* rock-salt CaSe: LDA E_form -2.12 eV per atom [measured: formation enthalpy -88 kcal/mol, or -1.91 eV/atom (298 K)]
* hauerite (MnS2): HSE06 E_form -0.77 eV per atom [measured: formation enthalpy -223.8 kJ/mol, or -0.7732 eV/atom (hauerite, 298 K)]
* double perovskite Cs2NaFeCl6 (Fm-3m, #225): PBE+U E_form -1.74 eV per atom
* B6O (R-3m): r2SCAN0 E_form -0.77 eV per atom
* C14 ZrAl2: r²SCAN E_form -0.61 eV per atom [measured: formation enthalpy -168.9 kJ/mol (C14 Laves, MgZn2 type (hP12), 298 K, solution calorimetry in liquid Al)]
* CeB6 (Pm-3m, #221): PBE0 E_form -0.59 eV per atom [measured: formation enthalpy -81 kcal/mol (298 K)]
* MoSi2-type OsAl2: r2SCAN-L E_form -0.59 eV per atom
* TaCl5 (C2/m, #12): BEEF-vdW, with its ensemble's spread E_form -1.50 eV per atom [measured: formation enthalpy -859.8 kJ/mol (298 K)]